Ba₂AgSb (space group R3m, no. 160) by PBEsol -> bulk modulus 19 GPa
TiRh2Ga (space group I4/mmm) by vdW-DF-C09 -> volume 14.0 Å³/atom
AlB4N5 (space group Imm2) by GFN1-xTB (tight binding) -> shear modulus (Hill average) 222.0 GPa, Young's modulus (Hill average) 533.6 GPa, Poisson's ratio (Hill average) 0.202, Vickers hardness (empirical estimate) 33.52 GPa, longitudinal speed of sound in a polycrystal 13.26 km/s
MnZnGa (space group P4/nmm, no. 129) by optB88-vdW -> density of states within about 0.2 eV of the Fermi level 0.654 states/eV per atom, spin polarisation near the Fermi level -38.53 %, largest spin moment on one atom 2.596 μB
In2O3 (space group Pbcn) by optB88-vdW -> calculated band gap 1.03 eV; vs experiment: In2O3 (bixbyite, Ia-3): band gap = 2.9 eV
rock-salt NaBr (space group Fm-3m, no. 225) by rSCAN -> mean electron mass 0.32 m_e
MgCdSn₂Bi₄ (space group I-4, no. 82) by PBEsol+D3(BJ) -> energy of formation 0.15 eV/atom
InAl2GaAs2Sb2 (space group Pm), +1.5% biaxial strain in the (010) plane, other dimensions held by HSE06 -> calculated smallest direct gap 0.602 eV, energy relative to the unstrained cell 5.464 meV/atom, mean in-plane stress, positive in tension 2.072 GPa
corundum-type V₂O₃, +2.4% [0001] uniaxial strain by r2SCAN+rVV10 -> density of states within about 0.2 eV of the Fermi level 0.498 states/eV per atom, spin polarisation near the Fermi level 100 %, largest spin moment on one atom 1.659 μB; vs experiment: unstrained V2O3 (R-3c): ordered moment = 1.2 μB (for V)
La2MnFeO6 (space group R-3) by SevenNet-l3i5 (machine-learned potential) (remark: without LO-TO splitting) -> top optical phonon 572 cm-1
Al₃P₂As (space group Imm2, no. 44) by PBEsol -> lattice constant a 3.918 Å, lattice constant b 11.74 Å, lattice constant c 5.533 Å, density 2.842 g/cm³, mean distance to the nearest neighbour 2.380 Å
Au₈SF₆ (space group R-3, no. 148) by PBEsol -> elastic constant C44 19.29 GPa, Poisson's ratio (Hill average) 0.428, longitudinal speed of sound in a polycrystal 2.984 km/s, transverse speed of sound in a polycrystal 1.060 km/s, elastic Debye temperature 142.8 K
Sr₂ScSbO₆ (space group C2/m, no. 12) by PBEsol -> bulk modulus 154 GPa
Na₃TeF (space group Pm-3m, no. 221), pressure: 6 GPa by LDA -> calculated smallest direct gap 3.199 eV
ZrRu2TaN4 (space group P2/m) by r2SCAN -> energy of formation -0.59 eV/atom
half-Heusler LiZnAs by HSE06 -> calculated band gap 1.61 eV; vs experiment: band gap = 1.51 eV (300 K, optical absorption edge)